Simulation summary

Formula; Symmetry; Case; Functional; Remark; Result; expt.
PdNi₂Sn₄; R3̄m, rhombohedral; at 4 GPa; hybrid DFT (HSE06); -; average volume per atom 18 Å³ per atom; -
ZnScSe₂; R3̄m, rhombohedral; -; hybrid DFT (HSE06); -; lowest Γ-point phonon frequency excluding acoustic modes (imaginary reported as negative) 66.38 1/cm; -
MgAlInS₄; P222, orthorhombic; -; r2SCAN+D3(BJ); -; calculated energy band gap 2.4 eV; -
TiMo₃; P4/nmm, tetragonal; -; DFT (LDA); doubtful; average DOS within approximately ±0.2 eV of the Fermi level 0.623 states/eV per atom; -
SrAl₂; P4/nmm, tetragonal; -; hybrid DFT (HSE06); -; average DOS within approximately ±0.2 eV of the Fermi level 0.166 states/eV per atom; -
PtSiS; Pca2₁, orthorhombic; -; GLLB-SC; -; electron effective mass 0.25 m_e; -
BaSnO₂; Pmmn, orthorhombic; -; DD-r2SCANH; -; calculated minimum direct band gap 2.884 eV; -
V4InSiC2; P-6m2; -; hybrid DFT (HSE06); -; calculated energy band gap 0.0 eV; -
Sr₂ZnAs₂; P3m1, trigonal; -; N12-SX; -; calculated minimum direct band gap 0.329 eV; -
ordered RbLiMg₀.₅Zn₀.₅Se₂; C222, orthorhombic; -; DFT (r2SCAN); -; average volume per atom 25 Å³ per atom; -
ordered Cd₀.₇₅Zn₀.₂₅S₀.₅Te₀.₅; Pmm2, orthorhombic; -; PET-MAD-S 1.6 (machine-learned potential); -; average volume per atom 28 Å³ per atom; -
LiZrRhPb; F4̄3m, cubic; -; DFT-PBEsol; -; "lowest Γ-point phonon frequency excluding acoustic modes (imaginary reported as negative) 148.2 1/cm; orientationally averaged electronic relative permittivity ε_r,∞ 19.57; zero-frequency electronic refractive index (directional average) 4.423; birefringence Δn (n_e − n_o) 0.000"; -
CaTa₂O₆; C2/m, monoclinic; -; DFT (r2SCAN); -; "ρ 6.636 g cm⁻³; average nearest-neighbour interatomic distance 1.928 Å; length of lattice vector a 10.00 Å; b-axis lattice constant 3.823 Å; unit-cell edge length c 7.259 Å; conventional unit-cell parameter β 116.1 deg"; -
CuCN; R3m, rhombohedral; -; r2SCAN+D3(BJ); "doubtful: it relaxed to a cell whose proportions differ from the given one's by over 8%; without LO-TO splitting"; highest optical phonon frequency at Γ 2203 1/cm; -
ordered Cd₀.₂Mg₀.₄Zn₀.₄Se; R3m, rhombohedral; -; DFT (r2SCAN); -; m_h* (harmonic average over directions) 0.475 m_e; -
NaCl-type InP; -; -; HSE12s; -; average volume per atom 20 Å³ per atom; InP (F-43m): volume = 25.27 Å³/atom (diffraction)